First-principles data

At the r2SCAN+D3(BJ) level, C8H6O2 (space group P21/c) shows a Poisson's ratio (Hill) of 0.262.
According to r²SCAN, NbO2 (space group Fm-3m) has a Poisson's ratio (Hill) of 0.384, a polycrystalline longitudinal sound velocity of 7.523 km s⁻¹, a polycrystalline transverse sound velocity of 3.262 km s⁻¹ and a θ_D from elastic constants of 505.3 K. Experimentally, NbO2 (I41/a) has a Debye temperature of 597 K (from elastic constants, from low-temperature ultrasonic elastic constants). Experimentally, NbO2 (tetragonal, I41/a) has a Poisson's ratio of 0.318 (298 K, Hill average from single-crystal constants, ultrasonic pulse), a longitudinal speed of sound of 7.832 km/s (296 K, Hill average from single-crystal constants, ultrasonic pulse) and a transverse speed of sound of 4.069 km/s (298 K, Hill average from single-crystal constants, ultrasonic pulse).